With MACE-MPA-0 (machine-learned potential), we obtain for HgZnS2 (#160) a V/N of 23.5 Å³/atom.
With rev-vdW-DF2, we obtain for PdSbI (Pca21) (-4.5% biaxial strain in the (001) plane) a density of states N(E) averaged over approximately E_F ± 0.4 eV of 0.516 states/eV per atom, a strain energy of 24.74 meV atom⁻¹ and a mean biaxial stress (tension positive) of -3.315 GPa.
Calculations on MgTiCo6C2 (#123) with MACE-MPA-0 (machine-learned potential) (remark: without LO-TO splitting) yield a maximum zone-center phonon frequency (no LO-TO splitting) of 614 cm-1.
With DFT-PBE, we obtain for Be2NiCdAl2 (#6) (at 12 GPa) a V/N of 12.8 Å³/atom.
With DFT-PBE, we obtain for RhMoAl2 (#123) a lowest optical phonon frequency at Γ (imaginary shown as negative) of 70.60 cm-1.
With DFT-r2SCAN, we obtain for Cu7AuIn4 (P2/m) an avg. 1NN shell distance (Cu site) of 2.868 Å.
With DFT-PBE, we obtain for KNbO3 (Amm2) (+1% uniaxial strain along [100]) (remark: without LO-TO splitting) a maximum zone-center phonon frequency (no LO-TO splitting) of 592 cm-1. In the lab, unstrained KNbO3 (orthorhombic perovskite, Amm2) shows a highest zone-centre phonon of 602 cm⁻¹ (ceramic, 300 K, Raman scattering).
Calculations on In2Ga5As7 (#160) (+1% equibiaxial strain in (0001)) with GFN1-xTB (tight binding) yield a strain energy of 1.599 meV atom⁻¹ and a mean biaxial stress (tension positive) of 1.041 GPa.
Calculations on HfNbO4 (#59) with DFT-PBE yield a V/N of 11.1 Å³/atom.
Calculations on Ga5As4Sb (Imm2) (+1.5% biaxial strain in the (010) plane, other dimensions held) with DFT-PBEsol yield a mean biaxial stress (tension positive) of 2.197 GPa.
With DFT-PBE, we obtain for platinum (Pt) (#225) a density of states N(E) averaged over approximately E_F ± 0.2 eV of 1.786 states/eV per atom, a mean Fermi velocity ⟨v_F⟩ of 4.247 10⁵ m/s, a G_H of 66.30 GPa, a VRH-averaged elastic modulus E of 183.1 GPa, an elastic modulus C11 of 323.4 GPa and an elastic modulus C12 of 222.9 GPa. Experimentally, it has a shear modulus of 60.4 GPa (polycrystal), a Young's modulus of 171 GPa (face-centered cubic), a C11 of 348.7 GPa (single crystal, 300 K, inelastic X-ray scattering) and a C12 of 250 GPa (single crystal).
With PET-MAD-S 1.6 (machine-learned potential), we obtain for HfSiC2 (P3m1) a compression modulus of 169 GPa.
With PET-OMat-S (machine-learned potential), we obtain for titanium monosilicide (TiSi) (#65) (+4.5% equibiaxial strain in (001)) a V/N of 15.3 Å³/atom.
Calculations on TiPSe3 (#148) with DFT-r2SCAN (remark: doubtful: it includes the strain energy of another functional's geometry) yield a formation energy from the elements of -0.63 eV/atom.
With DFT-PBE, we obtain for VTaSiGe (#47) a formation energy from the elements of -0.15 eV/atom.
Calculations on PtFeSn2O6 (#65) with PBE+U yield a formation energy from the elements of -1.66 eV/atom.